DFT results

When AgCu5I6 [No. 6] (+1.5% uniaxial strain along [010], other dimensions held) is calculated with GGA-PBE, the mean nearest-neighbour distance is 2.661 Å, the smallest first-neighbour distance of iodine is 2.630 Å and the longest I bond length in the first coordination shell is 2.834 Å.

We ran GGA-PBE on SnPt2Se6 [P-3m1] (-2.4% uniaxial strain along [1-100]) (remark: doubtful) and found that its near-Fermi-level density of states (DOS, window half-width ≈ 0.2 eV) is 0.152 states/eV per atom.

When a 2D sheet of indium monotelluride is calculated with revPBE, the theoretical minimum direct energy gap is 1.780 eV.

When a 2D sheet of SnGeSeTe (+1.6% uniaxial strain in its plane, at right angles to a shortest lattice vector) is calculated with DFT-LDA, the transverse in-plane strain ε_trans is -0.785 %.

We ran r²SCAN on MnGa [No. 198] and found that its theoretical band gap is 0.00 eV.

We ran DFT-LDA on silicon diselenide [No. 205] and found that its mean atomic volume is 18.9 Å3/atom. Experiment gives SiSe2 (Ibam) a volume of 28.28 Å³/atom (diffraction).

When Na2PbGeO4 [No. 164] (at 4 GPa) is calculated with DFT-LDA, the near-Fermi-level density of states (DOS, window half-width ≈ 0.2 eV) is 0.544 states/eV per atom.

When TiSiC2 [No. 156] is calculated with GGA-PBE (remark: doubtful: it includes the strain energy of another functional's geometry), the formation energy from the elements is -0.15 eV atom⁻¹.

When BiAlO3 [No. 155] is calculated with GGA-PBE, the average electron effective mass is 0.59 m_0.

We ran CHGNet 0.3.0 (machine-learned potential) on NiIn2SnO6 [No. 187] and found that its mean atomic volume is 13.1 Å3/atom.

When Sc2InN3 [No. 12] (C2/m order with 50% unlike pairs) is calculated with GGA-PBE, the formation energy from the elements is -1.13 eV atom⁻¹.

When CdHgZnTe3 [No. 9] is calculated with GGA-PBE, the mean atomic volume is 33.8 Å3/atom.